Computed values

We ran PBE+U on MnSr2BaF10 (space group Cmcm) and found that its energy of formation is -3.5 eV per atom.
When WNiBa2S6 (space group Fm-3m) is calculated with r²SCAN, the calculated band gap is 0.0 eV.
When SiC (space group P63/mmc) (+1% uniaxial strain along [11-20]) is calculated with PBE (remark: without LO-TO splitting), the top optical phonon is 759 cm⁻¹. When unstrained SiC (3C (zinc blende), F-43m) is measured, the highest zone-centre phonon is 797.5 cm⁻¹ (292 K, FTIR reflectance).
When rhenium trioxide (space group P6322) is calculated with PBEsol, the volume is 11 Å³ per atom. Measurements on ReO3 (Pm-3m) find a volume of 13.02 Å³/atom (diffraction).
We ran PET-MAD-S 1.6+D3(BJ) (machine-learned potential) on a nanosheet of Ga5AlSe6 (-1.5% biaxial strain in its plane) (remark: without LO-TO splitting) and found that its top optical phonon is 396 cm⁻¹.
We ran PET-OMat-S+D3(BJ) (machine-learned potential) on ordered W0.25Mo0.75S2 (space group Imm2) and found that its bulk modulus is 59 GPa.
When Nb2ZrBa3O9 (space group Cmmm) is calculated with r²SCAN, the calculated band gap is 0.0 eV.
When FeB-type hafnium monosilicide (space group Pnma) (+2% uniaxial strain along [100], other dimensions held) is calculated with LAK, the calculated band gap is 0.0 eV.
We ran PBE+D3(BJ) on Nb2S2SeTe (space group P3m1) and found that its density of states within about 0.2 eV of the Fermi level is 1.010 states/eV per atom.
When chalcopyrite cadmium germanium arsenide (-0.75% biaxial strain in the (001) plane) is calculated with SCAN, the volume is 25 Å³ per atom.
When LaYTa2O8 (space group P2) is calculated with PBEsol, the mean electron mass is 1.68 electron masses.
We ran PBE+D4 on AlIn2P2As (space group P3m1) and found that its lowest optical phonon at the zone centre (negative if imaginary) is 43.74 cm⁻¹.
We ran PBE on PbCdSeTe (space group R3m) and found that its volume is 29 Å³ per atom.
When Sc3InO6 (space group Pc) is calculated with SevenNet-0+D3(BJ) (machine-learned potential), the volume is 12 Å³ per atom.
When LiNa2CuSe2 (space group P-6m2) is calculated with PET-OMat-S (machine-learned potential), the energy of formation is -0.9 eV per atom.
When a nanosheet of ordered W0.5Mo0.5S2 (-1% biaxial strain in its plane) is calculated with PBE, the electron affinity is 4.0 eV.
When WNb4CN4 (space group R3m) is calculated with PET-OMat-S (machine-learned potential), the bulk modulus is 293 GPa.
We ran PET-OMAD-S (machine-learned potential) on Ga3Y (space group Pm-3m) (at 10 GPa) and found that its volume is 17 Å³ per atom.
When thallium monoselenide (space group P63/mmc) (started as wurtzite) is calculated with r²SCAN, the density is 7.048 g/cm³, the mean distance to the nearest neighbour is 2.911 Å, the lattice constant a is 5.146 Å, the lattice constant c is 5.823 Å and the shortest distance from Tl to another atom is 2.911 Å. Experimentally, TlSe (tetragonal, I4/mcm) has a density of 8.15 g/cm³.
When Ni4Fe3Mn (space group P2/m) (+1.5% biaxial strain in the (001) plane) is calculated with PBEsol (remark: doubtful), the energy relative to the unstrained cell is 5.893 meV/atom.
We ran PBE on AlFe3Si (space group Pm-3m) and found that its volume is 15 Å³ per atom.
We ran PBE on Pb2K2PSb (space group P3m1) and found that its elastic Debye temperature is 148.7 K.
When LuNbO4 (space group Cmmm) is calculated with PBE, the lowest optical phonon at the zone centre (negative if imaginary) is -186.5 cm⁻¹.
When TaScBa2O6 (space group P4/mmm) (+1.5% uniaxial strain along [100]) is calculated with rSCAN, the volume is 14 Å³ per atom.
We ran GFN1-xTB (tight binding) on zirconium diselenide (space group P-3m1) (-4.5% uniaxial strain along [11-20], other dimensions held) (remark: doubtful: it relaxed to a cell whose proportions differ from the given one's by over 8%) and found that its lowest optical phonon at the zone centre (negative if imaginary) is 134.4 cm⁻¹.
We ran r²SCAN on a nanosheet of ReMo2S3Se3 (+0.75% biaxial strain in its plane) and found that its mean distance to the nearest neighbour is 2.435 Å, its height between the outermost atoms is 3.316 Å, its shortest distance from Se to its first shell of neighbours is 2.522 Å and its longest distance from Se to its first shell of neighbours is 2.548 Å.
When Co4Fe (space group I4/mmm) is calculated with LAK, the net moment is 2.0 μB per atom. Measurements on Fe0.2Co0.8 (alloy) find a saturation moment per atom of 1.95 μB.
We ran PBEsol on Mn2YbSb2 (space group P-3m1) (-3% biaxial strain in the (0001) plane, other dimensions held) (remark: 4f moments left out) and found that its net moment is 0.0 μB per atom.
We ran PBE on FeScLa2O6 (space group P4/mmm) (at 6 GPa) and found that its net moment is 0.2 μB per atom.
When ordered Cd0.5Zn0.5Te (space group P-4m2) is calculated with PBE (remark: doubtful), the static permittivity is 13.
We ran rev-vdW-DF2 on zirconium tetraiodide (space group P-43m) (remark: doubtful) and found that its hole mass (harmonic mean over directions) is 1.225 m_e.
We ran SCAN on VMoP2 (space group Imm2) (on the lattice of NbVP2) and found that its calculated band gap is 0.0 eV.